Calculated properties

formula & space group & system & method & remark & result & measured \\
\hline
Nb$_6$Ga$_2$C & #123 & - & MACE-MPA-0 (machine-learned potential) & - & C$_{44}$ 89.36 GPa; polycrystalline Poisson's ratio ν (Hill average) 0.350; longitudinal sound velocity v$_l$ (polycrystalline) 5.887 km/s; transverse acoustic velocity v$_T$ in polycrystalline form 2.824 km/s; θ$_D$^el 374.6 K & - \\
SnSb$_2$Te$_4$ & #166 & - & rVV10 & - & atomic volume 34 Å³ per atom & volume = 31.94 Å³/atom (diffraction) \\
fluorine & #87 & under 1 GPa & r²SCAN+D3(BJ) & doubtful & volume change -11.27 % & - \\
TiIrRhCu & F-43m & - & HSE & - & calculated band gap 0.0 eV & - \\
Ga2TeSe2 & Cm & - & r²SCAN & doubtful: it includes the strain energy of another functional's geometry & heat of formation -0.5 eV atom⁻¹ & - \\
Ru$_3$Rh$_2$Pt & #156 & - & DFT-LDA & - & atomic volume 13 Å³ per atom & - \\
K$_3$Ag$_3$Sb$_2$ & #166 & - & r²SCAN & - & lowest zone-centre optic mode frequency (negative when imaginary) 52.61 1/cm; average κ$_L$ at room temperature 0.546 W/(m K); lattice thermal conductivity perpendicular to the c axis at room temperature 0.589 W/(m K); c-axis phonon thermal conductivity κ$_{ph}$ at room temperature 0.460 W/(m K); average κ$_L$ at room temperature (isotopically pure) 0.547 W/(m K) & - \\
NbW & #227 & - & DFT-LDA & - & lowest zone-centre optic mode frequency (negative when imaginary) 174.9 1/cm & - \\